crystal; symmetry; system; method; remark; result; observed
rucklidgeite (Bi2PbTe4); R-3m, No. 166; 2D sheet, 1 layer; DFT-HSE06; -; ionisation energy 5.69 eV; -
orthorhombic GeS; -; 2D sheet, 2 layers; rev-vdW-DF2; -; EA 3.69 eV; GeS (Pnma): electron affinity 4.11 eV (photoemission ionisation energy minus band gap)
trigonal ordered In0.5Ga0.5N; P3m1, No. 156; (11-20) surface plane, 5.0 Å film; HSE06@PBE; -; theoretical lowest direct band-gap energy E_dir 1.618 eV; In0.5Ga0.5N (alloy, wurtzite, P63mc): band gap 1.75 eV (film, 295 K, optical absorption)
spinel Ni3O4; -; -; DFT-PBE; -; density of states within about 0.4 eV of the Fermi energy 0.695 states/eV per atom; -
ScTaMnCo; P4mm; -; DFT-PBEsol; without LO-TO splitting; highest optical phonon frequency at Γ 288 cm^-1; -
trigonal AlGa2P3; P3m1, No. 156; (11-20) surface plane, 7.8 Å film; HSE06@PBE; -; ionisation energy 5.98 eV; -
6R-S2Ta; R3m, No. 160; neutral vacancy on the S sublattice (site 2 of 4), 24-atom cell; r²SCAN+SOC; -; density of states within about 0.4 eV of the Fermi energy 0.398 states/eV per atom; -
rhombohedral ordered InP0.5As0.5; R3m, No. 160; (11-20) surface plane, 6.3 Å film; DFT-PBEsol; -; ionisation energy 5.07 eV; -
trigonal CGeSi2; P3m1, No. 156; (11-20) surface plane, 5.2 Å film; DFT-PBE; -; work function 4.93 eV; -
Na2TaNbO6; R3m; -; optB86b-vdW; -; m_e* 0.57 m_e; -
trigonal GeSiSn; P3m1, No. 156; As-on-Ge substitution (site 4 of 4), 25% As; DFT-PBEsol; -; "lattice constant a 4.204 Å; lattice parameter c 20.12 Å; ⟨d_NN⟩ (dopant site, 4-fold coordination) 2.473 Å; relative change in mean atomic volume 0.893 %"; -
orthorhombic Co2MnP2W; Pmn21, No. 31; -; MACE-MPA-0 (machine-learned potential); -; volume 11.6 Å^3/atom; -
monoclinic Br2NbP2Sc; Pm, No. 6; 2D sheet, 2 layers; HSE03; -; theoretical lowest direct band-gap energy E_dir 1.423 eV; -
cubic ordered Ge0.5Si2.5N4; F-43m, No. 216; neutral Ge-on-Si antisite defect (6-fold site), 28-atom cell, from the pure elements; DFT-PBEsol; -; defect formation energy 2.91 eV; -
β-Si2Sr; I41/amd, No. 141; -; SevenNet-0 (machine-learned potential); -; enthalpy of formation -0.39 eV per atom; formation enthalpy -120.9 kJ/mol, or -0.4177 eV/atom (298 K, Knudsen effusion mass spectrometry and weight loss)
HfMoN2; P-6m2; -; DFT-PBEsol; -; "density of states within about 0.2 eV of the Fermi energy 0.280 states/eV per atom; average Fermi velocity 2.327 10⁵ m/s; Hill shear modulus 194.9 GPa; Hill Young's modulus E_H 484.2 GPa; c11 550.6 GPa; c12 181.7 GPa"; -
Pb2Ge2S3Te3; Cm; -; DFT (LDA); -; "mass per unit volume 6.895 g cm⁻³; average distance from each atom to its closest neighbor 2.612 Å; lattice constant a 19.66 Å; unit-cell parameter b 3.733 Å; lattice parameter c 6.957 Å; lattice parameter β (conventional cell) 101.5 degrees"; -
rock-salt TiN; Fm-3m; -; WC; -; density of states within about 0.4 eV of the Fermi energy 0.391 states/eV per atom; -
orthorhombic CrCuS4Sn; Imma, No. 74; Ga-on-Sn substitution, 1 in 4; DFT-PBEsol; -; "lattice constant a 6.946 Å; unit-cell parameter b 7.185 Å; lattice parameter c 10.09 Å; ⟨d_NN⟩ (dopant site, 6-fold coordination) 2.450 Å; relative change in mean atomic volume -1.811 %"; -
alpha-SeSn; Pnma, No. 62; 2D sheet, 2 layers; HSE06@PBE; -; theoretical VBM–CBM gap 1.26 eV; SeSn (alpha phase monolayer, staggered black-phosphorus type, Pnma): band gap 2.12 eV (monolayer, film, 4.2 K, scanning tunneling spectroscopy)
tetragonal CHfNTi; I-4m2, No. 119; vanadium-on-Ti substitution, 1 in 8; DFT-PBEsol; -; substitution energy 1.52 eV; -
orthorhombic Ge2MoSi2W; Amm2, No. 38; Hf-on-W substitution, 16.7% Hf; DFT-r2SCAN; -; density of states within about 0.4 eV of the Fermi energy 0.217 states/eV per atom; -
hexagonal ordered In0.5Ga0.5Se; P63mc, No. 186; 2D sheet, 2 layers; r²SCAN+D4; doubtful; ionisation energy 6.07 eV; -
wolframite InO4Ta; -; (001) surface plane, 10.3 Å film; DFT-r2SCAN; -; theoretical lowest direct band-gap energy E_dir 3.272 eV; -
orthorhombic AlCuNbRu; Pmmm, No. 47; -; DFT-PBEsol; -; density of states within about 0.4 eV of the Fermi energy 0.542 states/eV per atom; -
orthorhombic NiPdSi2; Pmn21, No. 31; (010) surface plane, 5.4 Å film; DFT-PBEsol; -; surface energy per unit area 1.95 J/m²; -
L10 NiPd; -; -; DFT-r2SCAN; -; "density of states within about 0.2 eV of the Fermi energy 1.260 states/eV per atom; average Fermi velocity 3.299 10⁵ m/s; degree of spin polarisation around E_F -77.83 %; largest local spin magnetic moment μ_spin 0.944 μB"; -
trigonal Mg3P2; P-3m1, No. 164; (11-20) surface plane, 8.3 Å film; HSEsol; -; EA 3.18 eV; -
orthorhombic AlGaIn3P5; Imm2, No. 44; -; DFT-PBEsol; -; m_e* 0.10 m_e; -
L11 CoPt; -; (10-10) surface plane, 4.7 Å film; DFT-PBE; -; "average distance from each atom to its closest neighbor 2.479 Å; vertical distance between the film's topmost and bottommost nuclei 3.502 Å; minimum distance between any two atoms 2.421 Å"; -
moganite (O2Si); C2/c, No. 15; (001) surface plane, 3.4 Å film; PBE0@PBE; -; EA 2.63 eV; O2Si (amorphous): electron affinity 0.9 eV (300 K, approximate)
BrIS2Sb2; -; 2D sheet; DFT-PBE; -; "theoretical largest gap near E_F 1.798 eV; theoretical energy gap between occupied and unoccupied states 1.798 eV"; -